First-principles data

Crystal  Symmetry  Case  Functional  Remark  Result  observed
intermetallic PdNiPb  P4/nmm  -  PBEsol  -  out-of-plane (c-axis) ρλ product 12.87 10⁻¹⁶ Ω m²  -
ordered Si1.5Ge0.5C  P3m1  -  PBEsol  -  mean atomic volume 12.9 Å³ per atom  -
HfO4Si  I-4m2  with the lattice vectors of HfTiO4  PBE  -  calculated VBM–CBM gap 3.35 eV  unstrained HfO4Si (amorphous): band gap 6.0 eV
ordered Mg0.5Zn0.5S  Cm  -  r²SCAN  -  mean atomic volume 21.1 Å³ per atom  -
silver chloride (AgCl)  P63mc  -  GFN1-xTB (tight binding)  -  VRH shear modulus G 5.42 GPa; Hill Young's modulus E_H 15.57 GPa; elastic stiffness coefficient c11 47.47 GPa; elastic stiffness coefficient c12 37.76 GPa; elastic stiffness coefficient c13 36.58 GPa  AgCl (Fm-3m): shear modulus 7.1 GPa, Young's modulus 20 GPa
sodium niobium sulfide (NaNbS3)  R3c  -  PBE  -  directionally averaged hole effective mass (harmonic mean) 0.928 m_0  -
strontium bismuth niobium oxide (Sr2BiNbO6)  I4/m  at a pressure of 2.5 GPa  PBEsol  -  electron band mass 0.57 m_0  -
rubidium potassium rhodium fluoride (RbKRhF6)  F-43m  -  PBEsol  -  magnetic moment 0.11 μB per atom  -
As2Cl2NbV  P2/m  +3% equibiaxial strain in (010)  r²SCAN  doubtful: the average over energy may be far from the value at the Fermi level itself, and can even change the other way  DOS near E_F (about ±0.4 eV) 0.333 states/eV per atom  -
MnP-type NiSi  Pnma  at 2.5 GPa  PBE  -  DOS near E_F (about ±0.2 eV) 0.280 states/eV per atom  -
ordered Hf0.5Zr0.5N  P-6m2  with the lattice vectors of HfTiN2  PBEsol  -  DOS near E_F (about ±0.2 eV) 0.226 states/eV per atom; avg. Fermi velocity v_F 5.292 10⁵ m/s  -
intermetallic Y2Mn6Fe11  R-3m  -  PBE  -  magnetic moment 1.05 μB per atom  -
intermetallic IrSn2  Fm-3m  at a pressure of 4 GPa  optB88-vdW  -  mean atomic volume 21.6 Å³ per atom  IrSn2 (Fm-3m) at ambient pressure: volume 21.22 Å³/atom (diffraction)
lanthanum selenide (La4Se3)  R-3m  -  PET-OMat-S (machine-learned potential)  -  softest optical mode frequency at q = 0 (negative if unstable) 46.71 cm^-1  -
anti-Ruddlesden-Popper Sr4Sb2O  I4/mmm  -  PBEsol  -  calculated minimum direct band gap 1.108 eV  -
ReSSe  P-3m1  -2% equibiaxial strain in (0001)  PBE+D3(BJ)  -  calculated VBM–CBM gap 0.00 eV  unstrained ReSSe (alloy, P-1): optical gap 1.39 eV (exciton peak in optical absorption)
O6Si2Sn  C222  -1.5% equibiaxial strain in (100)  HSE06@PBE  -  calculated VBM–CBM gap 5.10 eV  -
Bi3SbTe6  R3m  -0.5% equibiaxial strain in (001)  PBE+D3(BJ)  -  mean atomic volume 32.9 Å³ per atom  -
Ge2IrPt3Si2  Pm  +3% equibiaxial strain in (001)  LDA (VWN)  -  DOS near E_F (about ±0.2 eV) 0.291 states/eV per atom  -
CuFPPb  P4/mmm  -  PBEsol  -  elastic stiffness coefficient c13 31.78 GPa; elastic stiffness coefficient c33 310.8 GPa; elastic stiffness coefficient c44 17.19 GPa; polycrystalline Poisson's ratio ν (Hill average) 0.299; isotropic aggregate V_P 3.899 km s⁻¹; transverse elastic wave velocity in the polycrystal 2.086 km s⁻¹  -
CrGe2MoS2  P2/m  -  PBEsol  -  d_min(S–first shell) 2.228 Å; d_max from S to its first coordination shell 2.328 Å  -
intermetallic CoAgCu  P3m1  -  EAM (force field)  -  VRH shear modulus G 38.64 GPa; Hill Young's modulus E_H 105.7 GPa; elastic stiffness coefficient c11 199.2 GPa; elastic stiffness coefficient c12 105.2 GPa; elastic stiffness coefficient c13 93.62 GPa; elastic stiffness coefficient c33 219.0 GPa  -
GeMg2N4Sn  Pc  +2% equibiaxial strain in (001)  PBEsol  -  directionally averaged hole effective mass (harmonic mean) 0.564 m_0; E_strain 7.592 meV/atom; average of the two in-plane principal stresses (tension taken as positive) 4.873 GPa  -
4H-Ge  -  -  r²SCAN  -  mean atomic volume 22.9 Å³ per atom  Ge (Fd-3m): volume 22.64 Å³/atom (298 K, diffraction)
intermetallic Al2Cd  I4/mmm  -  PBE  -  ΔE_f 0.11 eV atom⁻¹  -
tantalum zirconium molybdenum boride (TaZr2MoB8)  Pmmm  -  WC  -  DOS near E_F (about ±0.4 eV) 0.282 states/eV per atom  -
O4SiTi  F-43m  with the lattice vectors of SnSiO4  LDA  doubtful  directionally averaged hole effective mass (harmonic mean) 1.596 m_0  -
vanadium molybdenum nitride (VMoN2)  P3m1  -1% equibiaxial strain in (0001)  PBEsol  -  calculated VBM–CBM gap 0.00 eV  -
copper indium gallium oxide (Cu4In3GaO8)  P2/m  -  PBE  -  calculated minimum direct band gap 0.304 eV  -
Ga3NO3  P63/m  +1% biaxial strain in the (0001) plane, other dimensions held  PBEsol  -  E_strain 2.423 meV/atom; average of the two in-plane principal stresses (tension taken as positive) 3.227 GPa  -
ruthenium palladium nickel germanide (RuPdNi2Ge4)  Pm  +1.5% biaxial strain in (001), no Poisson relaxation  BLYP  -  DOS near E_F (about ±0.2 eV) 0.557 states/eV per atom; E_strain 5.382 meV/atom; average of the two in-plane principal stresses (tension taken as positive) 3.311 GPa  -
ordered Mg0.5Zn0.5Se  Pmn21  -  SevenNet-0+D3(BJ) (machine-learned potential)  without LO-TO splitting  highest Γ-point phonon frequency 282 cm^-1  -